LaIrZn [Pnma], (100) surface, 10.6 Å film; HSE06 (remark: doubtful: it includes the strain energy of another functional's geometry); surface energy γ: 1.50 J/m2
Cr4AuGaC2 (11-20) [P-6m2], film 5.7 angstroms in thickness; r2SCAN (remark: doubtful); surface energy γ: 1.60 J/m2
ScHfCu (100) [P4/nmm], film 7.8 angstroms in thickness; WC; WF: 2.95 eV
In2AlF6 (010) [C2/m], film 14.5 angstroms in thickness; HSE06; DOS within ~0.2 eV of EF: 0.046 states/eV per atom
Pt5Al (010) [Cmmm], film 17.5 angstroms in thickness; BEEF-vdW; surface energy γ: 1.64 J/m2
Sr2RuZnO6 [C2/m], Al on the Zn site (Al_Zn), substitution level 1/4; PBEsol+DMFT; largest paramagnetic-state d-shell local moment at long times: 1.800 μ_B; largest unscreened (instantaneous) d-shell local moment: 2.311 μ_B
SrCa3Zn2 [P4mm], (110) surface, 7.9 Å film; optPBE-vdW; WF: 3.03 eV
VPt2Pd6 [Fmmm], Co substituting for Pt, 1 in 6; PBEsol; energy of substitution: 0.50 eV
Mg4SnS3Te2 [Cm]; HSE06; median energy of optical transitions: 4.819 eV
Y2FeCo3 (10-10) [P6_3/mmc], film 8.8 angstroms in thickness; optPBE-vdW; WF: 3.12 eV
MgCuO2 [Cmme], Au on the Cu site (Au_Cu), substitution level 1/8; HSE06 (remark: doubtful: the cells may differ in a second way, such as a distortion that only some of them made, so their differences needn't come from the stated change); DOS within ~0.4 eV of EF: 0.101 states/eV per atom
TaVW4 (110) [P4/mmm], film 8.9 angstroms in thickness; HSE12+SOC; DOS within ~0.2 eV of EF: 0.411 states/eV per atom
Sr2FeAuO6 [R-3]; r2SCAN (remark: not the ground state); lattice parameter a: 5.626 angstrom; cell parameter along the c axis: 13.47 angstrom
ordered Mg2.5Zn0.5Ag2 [P4/mmm], neutral Zn vacancy (V_Zn), 40-atom supercell, referenced to the pure elements; r2SCAN (remark: doubtful); formation energy E_f: 0.47 eV
1T-ZrTe2 [P-3m1], Ca substituting for Zr, 1 in 9; rev-vdW-DF2 (remark: doubtful); DOS within ~0.4 eV of EF: 0.317 states/eV per atom
LiSr3IrO6 [R-3c], Fe substituting for Ir, 1 in 4; PBEsol; DOS within ~0.4 eV of EF: 0.358 states/eV per atom; degree of spin polarisation around EF: -57.10 %; total magnetization of the cell: 8.998 μ_B; max. atomic spin moment ms: 2.119 μ_B
AgF3 [Im-3], Cl on the F site (Cl_F), substitution level 1/24; HSE06 (remark: doubtful: it includes the strain energy of another functional's geometry); energy of substitution: 1.26 eV
YNi4GaAl2 (11-20) [R-3m], film 10.0 angstroms in thickness; optPBE-vdW (remark: doubtful: it includes the strain energy of another functional's geometry); surface energy γ: 1.57 J/m2
SrBiO3 [R-3]; r²SCAN+D3(BJ)-ATM; atomic volume: 15.5 A^3/atom [measured: SrBiO3 (P21/c): volume = 15.38 Å³/atom (diffraction)]
Fe2NiGa inverse Heusler alloy (110), film 4.0 angstroms in thickness; r2SCAN; surface energy γ: 1.92 J/m2
Cu2Bi2O2SSe [P4mm]; PBEsol+D3(BJ); electron band mass: 0.18 m₀
Ti5Pt3Ni2Ge5 [C2], neutral Ti vacancy (V_Ti) (site 2 of 3), 30-atom supercell, referenced to the pure elements; r²SCAN+rVV10 (remark: doubtful: it includes the strain energy of another functional's geometry); formation energy E_f: 4.45 eV
Ti3SnC [P4/mbm]; LDA; DOS within ~0.2 eV of EF: 0.960 states/eV per atom
ordered In0.2Al0.8Sb [I-4m2], neutral Sb vacancy (V_Sb) (site 3 of 3), 30-atom supercell, referenced to the pure elements; PBEsol; formation energy E_f: 3.36 eV